Computed values

La3Ag3In (No. 2), La_i^0, 28-atom cell, from the pure elements | SevenNet-l3i5 (machine-learned potential) | formation energy: 1.13 eV
Mg2La3Ag(101) surface (No. 123), 11.0 Å film | r2SCAN | specific surface energy: 0.92 J m-2
zinc-blende AlP (F-43m), Ir substituting for Al, 1 in 27 | r2SCAN+D3(BJ)-ATM (remark: doubtful) | total magnetization of the cell: 0.250 Bohr magnetons | max. atomic spin moment m_s: 0.080 Bohr magnetons
Hf2CrRh (No. 123) | PBEsol | DOS within ~0.2 eV of E_F: 0.732 states/eV per atom | average Fermi velocity: 2.974 10⁵ m/s | degree of spin polarisation around E_F: -45.60 % | G_VRH: 72.34 GPa | aggregate Young's modulus Y (VRH): 190.4 GPa | elastic constant C11: 258.1 GPa
Mo3S2SeTe3 (No. 8), vanadium-for-Mo substitution (next to 1 S, 2 Se and 3 Te), 1 in 15 | r2SCAN+rVV10 | computed largest energy gap near the Fermi level: 0.718 eV | computed gap between the highest occupied and lowest unoccupied levels: 0.000 eV
magnesium diiodide (No. 166), isolated sheet, 2 layers | rVV10 | cleavage energy: 0.27 J m-2
Fe2Pt2PdNi (No. 8) | PBEsol | DOS within ~0.2 eV of E_F: 0.907 states/eV per atom | degree of spin polarisation around E_F: -52.86 % | G_VRH: 95.12 GPa | aggregate Young's modulus Y (VRH): 249.7 GPa | max. atomic spin moment m_s: 3.044 Bohr magnetons | Voigt-Reuss-Hill Poisson ratio ν_VRH: 0.313
K4CdBi2(11-20) surface (No. 166), 6.1 Å film | PET-MAD-S 1.6 (machine-learned potential) | specific surface energy: 0.24 J m-2
Co3PdNi2(11-20) surface (No. 156), 3.8 Å film | EAM (force field) | specific surface energy: 2.06 J m-2
V5MoMn4(101) surface (No. 123), 5.6 Å film | HSE06 (remark: doubtful: it includes the strain energy of another functional's geometry) | specific surface energy: 3.73 J m-2
Heusler HfNi2Ga(110) surface, 6.4 Å film | r2SCAN | E_vac − E_F: 4.03 eV
ordered Cd0.75Zn0.25S0.5Se0.5(010) surface (No. 38), 5.3 Å film | LDA | VBM depth below vacuum: 5.08 eV
low cristobalite (silicon(IV) oxide), Zn_Si, 1 in 8 | PBEsol | substitutional energy: 9.30 eV
wurtzite-derived Zn2PN3, Sb_P, 8.33% Sb | r2SCAN+rVV10+SOC | computed largest energy gap near the Fermi level: 2.668 eV | computed gap between the highest occupied and lowest unoccupied levels: 2.668 eV; vs observed: undoped Zn2PN3 (Cmc21): band gap = 3.8 eV (powder, 295 K, diffuse reflectance)
Dy2Pd2Cd (No. 127) | rMS-RPBEl | DOS within ~0.2 eV of E_F: 1.625 states/eV per atom | degree of spin polarisation around E_F: -68.78 % | max. atomic spin moment m_s: 4.550 Bohr magnetons
Hf2TaIr (P4/mmm) | r2SCAN+rVV10 | DOS within ~0.2 eV of E_F: 0.761 states/eV per atom | average Fermi velocity: 4.121 10⁵ m/s